DFT results

Task: estimate the GGA-PBEsol result for v_Hg⁰ (next to 1 Se and 3 Te) in Hg3Se5TeZn3 (No. 156) (36-atom supercell).
Answer: mean radial shift ⟨Δr⟩ of the defect's first neighbours (negative if inward) -0.432 Å and maximum host-atom displacement Δr_max 0.465 Å

Q: What does rev-vdW-DF2 give for a free-standing 2D crystal of lead tin oxide PbSnO2 (No. 99) (thickness of 2 layers) (remark: doubtful)?
A: The E_vac − E_CBM is 4.52 eV.

Task: estimate the DFT-LDA result for the niobium boride Nb3B2 (No. 127) (remark: doubtful: it includes the strain energy of another functional's geometry).
Answer: ΔH_f -0.68 eV per atom

Q: What does vdW-DF-C09 give for Te_Mo⁰ in tantalum molybdenum telluride TaMoTe4 (No. 187) (relative to the pure elements, supercell of 24 atoms) (remark: doubtful: it includes the strain energy of another functional's geometry)?
A: The formation enthalpy is 3.47 eV.

Q: What does HSE06@PBE give for a sheet of BN (Fmm2) (1 layer)?
A: The calculated min. direct gap is 6.126 eV.
When BN (hexagonal (h-BN), P63/mmc) is measured, the smallest direct gap is 6.4 eV (film, 300 K, photocurrent spectroscopy).

Q: What does PBE+D3(BJ) give for a sheet of α-V2O5 (Pmmn) (1 layer)?
A: The hole effective mass (harmonic mean over directions) is 3.882 mₑ.

Q: What does SevenNet-l3i5 (machine-learned potential) give for the (110) surface plane of zircon-type O4PSc (7.0 Å thick)?
A: The surface energy γ is 0.79 J/m².

Q: What does GGA-PBEsol give for the (101) surface plane of intermetallic Cu2Al3 (No. 139) (10.9 Å thick)?
A: The E_vac − E_F is 4.33 eV.

Task: estimate the revPBE result for the (010) surface plane of yttrium scandium nitride YSc2N3 (No. 71) (9.4 Å thick).
Answer: ionization potential (IP) 2.89 eV

Q: What does DFT-LDA give for C_i⁰ in tungsten titanium carbide WTi3C4 (No. 166) (relative to the pure elements, supercell of 32 atoms) (remark: doubtful: it includes the strain energy of another functional's geometry)?
A: The formation enthalpy is 4.18 eV.

Task: estimate the DFT-LDA result for the (311) surface of SrH2 (Fm-3m) (10.6 Å film) (remark: doubtful: it includes the strain energy of another functional's geometry).
Answer: surface energy γ 0.85 J/m²

Q: What does GGA-PBEsol give for a film with its surfaces parallel to the (110) planes of vanadium platinum silicide VPtSi (~8 Å thick, indexed on the ordered crystal's axes, outermost Si replaced by Pb)?
A: The E_vac − E_CBM is 4.46 eV.